monoclinic ZnCr2O2Se2 (Cm)
functional: hybrid DFT (HSE06)
calculated widest DOS gap near the Fermi level EF: 1.446 eV
calculated ε(lowest unoccupied) − ε(highest occupied): 1.446 eV
largest atomic spin magnetic moment: 2.648 μ_B

EuSnN2 (P3m1)
functional: DFT (PBE)
atomic volume: 18.4 Å^3/atom

hexagonal Na3N (P6/mmm)
functional: DFT (PBEsol)
density of states within about 0.4 eV of the Fermi energy: 0.143 states/eV per atom

PbBi4Te7 (P-3m1), neutral Te-on-Bi antisite (site 2 of 2), 36-atom cell, from the pure elements
functional: PBE+D3(BJ)
energy of formation: 1.29 eV

HfPt3S3Se5 (Pm), sheet, 2 layers
functional: r2SCAN+rVV10
remark: doubtful
ionization potential: 5.62 eV

RbC8 (P6/mmm), (10-10) surface, 17.1 Å film
functional: MACE-MPA-0 (machine-learned potential)
surface energy σ: 2.28 J m-2

monoclinic NbMoS4 (Cm)
functional: DFT (PBEsol)
remark: doubtful: it includes the strain energy of another functional's geometry
E_f: -1.12 eV/atom

tetrataenite (NiFe), (110) surface, film thickness 5.2 Å
functional: DFT (PBEsol)
work function Φ: 4.76 eV

CdH2O2 (P-3m1)
functional: r2SCAN+rVV10
calculated widest DOS gap near the Fermi level EF: 2.177 eV
calculated ε(lowest unoccupied) − ε(highest occupied): 2.177 eV
measured: CdH2O2 (P-3m1): band gap 4.45 eV (nanostructure, 40 nm, optical absorption)

ScTaO4 (C2/c), (010) surface, 5.4 Å film
functional: DFT (PBE)
ionization potential: 6.40 eV

tetragonal ordered SrZr0.5Ti0.5O3 (I4/m), (100) surface, film thickness 5.6 Å
functional: DFT (PBEsol)
ionization potential: 5.44 eV

InGaAs2 (R3m), (11-20) surface, 6.3 Å film
functional: DFT (r2SCAN)
remark: doubtful: it includes the strain energy of another functional's geometry
surface energy σ: 0.63 J m-2